First-principles data

formula  space group  case  functional  volume [Å³ per atom]  measured
thallium bismuth sulfide (TlBiS2)  R-3m  -  MACE-MPA-0 (machine-learned potential)  28.1  volume 26.59 Å³/atom (295 K, diffraction)
cubic KAlO2  -  -  PET-MAD-S 1.6 (machine-learned potential)  15.9  KAlO2 (Pbca): volume 14.35 Å³/atom (diffraction)
ordered Ta0.5Nb0.5N  Pmm2  -  PET-MAD-S 1.6 (machine-learned potential)  10.8  -
CdMnSeTe  Cm  uniaxially strained by -1.5% along [100]  SevenNet-l3i5 (machine-learned potential)  30.6  -